Calculated properties

formula	symmetry	case	theory	remark	net magnetic moment μ [μB/atom]	experimental value
FeCo$_3$	#65	uniaxial strain ε = +0.75% along [001]	BLYP	-	1.86	-
Sr$_3$FeN$_3$	#176	-	GGA-PBEsol	not the ground state	0.30	-
LuFe6Ge3Si3	P-6m2	+2.4% uniaxial strain along [0001], other dimensions held	vdW-DF-C09	-	0.60	-
spinel CdCr2S4	Fd-3m	+1% biaxial strain in the (001) plane, other dimensions held	HSE	-	0.86	CdCr2S4 (Fd-3m): net moment 0.857 μB/atom (at 2 K, by SQUID magnetometry, on a single crystal)
HfZrV$_2$S$_8$	#10	antiferromagnetic order between adjacent (001) planes	PBE+D3(BJ)	-	0.01	-
NaPdMnF$_6$	#102	-	r²SCAN	-	0.44	-
CuF$_2$	#61	uniaxially strained by +1% along [100], zero transverse strain	r2SCAN+rVV10	-	0.00	-
RbBa$_2$V$_3$O$_{10}$	#123	-	r²SCAN	-	0.00	-
stannite Cu2MnSnS4	I-42m	-	GGA-PBEsol	-	0.61	saturation moment per atom 0.5875 μB (in a saturating field, 1.4 K, vibrating-sample magnetometry)
Fe$_6$CoPt	#123	uniaxially strained by -3% along [110], zero transverse strain	GGA-PBE	-	2.27	-
Sr$_2$RuNbO$_6$	#87	(001)-plane biaxial strain: +1.6%	GGA-PBE	-	0.09	-
MnFePtNi	Pmmm	+6.75% shear strain between [100] and [010]	GGA-PBEsol	-	0.00	-
huntite-type LaFe$_3$B$_4$O$_{12}$	-	ε$_{biax}$ = +1.5% in the (0001) plane, all other strains zero	HSE	not the ground state	0.75	-
W$_2$TaReS$_8$	#187	uniaxial strain ε = +1% along [11$\bar{2}$0]	PBE+D3(BJ)	-	0.05	-
Ag$_2$Mn$_3$VO$_8$	#166	-	GGA-PBEsol	-	0.73	-
ErS	#194	-	GGA-PBE	-	1.18	-
BeCe2As2Te	P-6m2	at 1.5 GPa	RPBE+D3	-	0.33	-
CuFeSeTe	Pmm2	-	r²SCAN	-	0.00	-
PtCo	C2/m	-	GGA-PBE	-	1.13	PtCo (tetragonal, P4/mmm): saturation moment per atom 1.18 μB (low temperature)
FeNiZnSn	#99	-	GGA-PBEsol	-	0.62	-
MnSe$_2$O$_6$	#14	-	GGA-PBE	-	0.33	-
HfCrN$_2$	#187	using the HfTiN$_2$ cell parameters	GGA-PBE	-	0.46	-
CaMn$_4$O$_8$	#166	(0001)-plane biaxial strain: +1%	r²SCAN	-	0.77	-
NiAs-type CrTe	-	(11$\bar{2}$0)-plane biaxial strain: +2.4%	LDA	-	1.84	unstrained CrTe (B8_1 (NiAs type), P63/mmc): saturation moment per atom 1.23 μB (given as 2S)